DFT results

formula & symmetry & case & theory & volume [A^3/atom] & measured \\
\hline
Ta2VCo2Ni & C2/m & - & HSE & 13 & - \\
rhombohedral Y2In2S & R-3m & - & HSE & 26 & - \\
Ti8Mo2NiPt & I4/mmm & -0.75% biaxial strain in the (100) plane & GGA-PBEsol & 15 & - \\
tetragonal Ca6MgCd3In2 & I4mm & - & r²SCAN & 28 & - \\
tetragonal In4NP2As & P-4m2 & - & GFN1-xTB (tight binding) & 24 & - \\
rhombohedral Sn7Si & R3m & - & PET-OMAD-S (machine-learned potential) & 33 & - \\
monoclinic SrSF6 & C2 & - & GGA-PBEsol & 15 & - \\
HgHf2Ti & P4/mmm & - & MACE-MPA-0 (machine-learned potential) & 21 & - \\
hexagonal ScCd2 & P6/mmm & - & r²SCAN & 22 & - \\
low-pressure magnesium boronitride & - & (10-10) plane strained biaxially by -0.8% & HSE & 12 & unstrained Mg3BN3 (P63/mmc): volume = 12.46 Å³/atom (diffraction) \\
tetragonal CdY2Ag & P4/mmm & - & HISS & 25 & - \\
Ru3RhAl4 & Pmmm & - & MACE-MPA-0 (machine-learned potential) & 14 & - \\
monoclinic TiMo5 & P2/m & - & r²SCAN & 16 & - \\
rhombohedral SnGeSSe & R3m & (0001) plane strained biaxially by +4.5% & MS0 & 25 & - \\
Ti2PS2 & C2/m & - & LDA & 16 & - \\
rhombohedral CaZrN2 & R-3m & - & r²SCAN & 13 & - \\